[PET-OMat-S (machine-learned potential)] Ag2FeSnSe4 (silver iron tin selenide) (Pmn21) (remark: not the ground state): modulus of rigidity (Hill average) = 12.80 GPa, Hill Young's modulus EH = 35.07 GPa, Voigt-Reuss-Hill Poisson ratio ν_VRH = 0.370, isotropic aggregate VP = 3.371 km/s, transverse sound velocity vt of the polycrystalline aggregate = 1.533 km/s, θD from elastic constants = 171.7 K
[HSE03] ordered Hf2CSi0.5Ge0.5(11-20) surface (P-6m2), film thickness 6.5 Å (remark: doubtful: the cell's symmetry or starting geometry may have kept it from a lower structure): work function Φ = 3.31 eV
[DFT (PBEsol)] CdSb2O6 (P-31m): theoretical largest gap near EF = 1.514 eV, theoretical HOMO-LUMO energy gap ΔEHL = 1.514 eV [experiment: band gap = 3.48 eV (powder, diffuse reflectance)]
[r²SCAN+D3(BJ)] InGa2TeSe2 (P1), phosphorus incorporated on the selenium sublattice (site 4 of 4), site fraction 1/12: ΔE_sub = 1.40 eV
[N12] Hf-Co-Al compound HfCo2Al5 (I4/mmm), (100) face, film thickness 9.8 Å: work function Φ = 4.27 eV
[r²SCAN+SOC] Au-Cu-In compound AuCu2In (I-4m2): near-Fermi-level density of states (DOS, window half-width ≈ 0.4 eV) = 0.281 states/eV per atom
[DFT (PBEsol)] YSi2 (P6/mmm), V substituting for Si, 1 in 24 (remark: doubtful): ΔE_sub = 0.36 eV
[HSE06 hybrid DFT] Ti-Cu-Al compound Ti2CuAl4 (R3m), (11-20) face, film thickness 5.6 Å: near-Fermi-level density of states (DOS, window half-width ≈ 0.2 eV) = 0.525 states/eV per atom
[MGGAC] Fe12B5Si (Immm), neutral boron on the iron site (3-fold site), 36-atom host supercell: near-Fermi-level density of states (DOS, window half-width ≈ 0.4 eV) = 0.505 states/eV per atom, spin polarization near the Fermi level = -36.18 %, net spin magnetic moment per cell = 54.91 μB, highest spin moment of any atom = 2.781 μB
[DFT-LDA] TlGeF2Br (P21/m): theoretical VBM–CBM gap = 2.59 eV
[HSE06 hybrid DFT] CsGeBiBr6(11-20) surface (P312), film thickness 14.5 Å: theoretical VBM–CBM gap = 3.56 eV
[r2SCAN meta-GGA] CaAl2Si2-type BaMg2As2(11-20) surface, film thickness 11.2 Å: surface energy per unit area = 0.76 J/m²
[DFT-LDA] Zr3NiO (zirconium nickel oxide) (Cmcm), silicon incorporated on the nickel sublattice, site fraction 1/6 (remark: doubtful: it includes the strain energy of another functional's geometry): ΔE_sub = -0.71 eV
[DFT (PBEsol)] Ni-Zn compound Ni7Zn3 (C2/m), (010) face, film thickness 3.6 Å: near-Fermi-level density of states (DOS, window half-width ≈ 0.2 eV) = 1.467 states/eV per atom, spin polarization near the Fermi level = -58.20 %, highest spin moment of any atom = 0.447 μB
[DFT (PBEsol)] ordered Zn0.5Cd0.25Hg0.25Te0.75Se0.25 (Cm): mh* (harmonic average over directions) = 0.088 m0, E_mix (ref. Zn2CdHgSe4 and Zn2CdHgTe4, both I-42m) = 7.492 meV/atom
[DFT (PBEsol)] majindeite (Mg2Mo3O8), silicon incorporated on the oxygen sublattice (next to 2 Mg and 2 Mo), site fraction 1/16 (remark: doubtful: the cells may differ in a second way, such as a distortion that only some of them made, so their differences needn't come from the stated change): ΔV_atom/V_atom = 0.622 %
[r2SCAN meta-GGA] ordered BeSn0.5Si0.5As2 (I-4): lattice constant a = 5.475 angstrom, c-axis lattice parameter = 10.97 angstrom
[r2SCAN meta-GGA] Nb-Al-Sn compound Nb12Al3Sn (Pmmm), neutral niobium on the aluminum site (site 2 of 2), 32-atom simulation cell, with respect to the elemental phases: E_form = 0.29 eV
[r²SCAN+rVV10] Zr-Ni-Cu compound ZrNiCu4 (F-43m), vanadium incorporated on the zirconium sublattice, dopant: V, 12.5%: near-Fermi-level density of states (DOS, window half-width ≈ 0.4 eV) = 0.483 states/eV per atom
[PET-MAD-S 1.6+D3(BJ) (machine-learned potential)] ordered Hf0.8Ti0.2Se2 (P-3m1), neutral selenium-site vacancy (site 5 of 5), 45-atom simulation cell, with respect to the elemental phases: E_form = 3.77 eV
[HISS] LaScRhSi2 (lanthanum scandium rhodium silicide) (I-4m2), (100) face, film thickness 4.2 Å (remark: doubtful: it includes the strain energy of another functional's geometry): surface energy per unit area = 1.40 J/m²
[r2SCAN meta-GGA] L10 NiFe (P4/mmm), Sn substituting for Fe, 1 in 16 (remark: doubtful: it includes the strain energy of another functional's geometry): ΔE_sub = 0.56 eV
[SevenNet-l3i5+D3(BJ) (machine-learned potential)] Li2PdBr6 (lithium palladium bromide) (P-31m), two-dimensional crystal, number of layers: 1: formation energy per atom = -0.99 eV atom⁻¹
[DFT-LDA] dehydroxylated pyrophyllite (Al2Si4O11) (P-1): theoretical VBM–CBM gap = 4.20 eV